When InGa2Se4 (P-42m) (under biaxial strain of +1.2% in the (100) plane) is calculated with r²SCAN, the c lattice constant is 6.244 Å, the mass density is 4.841 g/cc, the average nearest-neighbor distance is 2.497 Å, the shortest Se nearest-neighbour distance is 2.460 Å and the longest Se bond length in the first coordination shell is 2.702 Å.
We ran SCAN on antiperovskite La3InN (Pm-3m) and found that its volume per atom is 27 Å³ per atom. When it is measured, the volume is 26.96 Å³/atom (diffraction).
When ordered Cd0.6Zn0.4Te0.8Se0.2 (Cm) (1.5 GPa) is calculated with r²SCAN, the m_e* is 0.10 m₀.
When Ba2CaSb2 (P-3m1) is calculated with HSE06+SOC, the theoretical smallest valence-to-conduction band gap at the same k-point is 1.016 eV.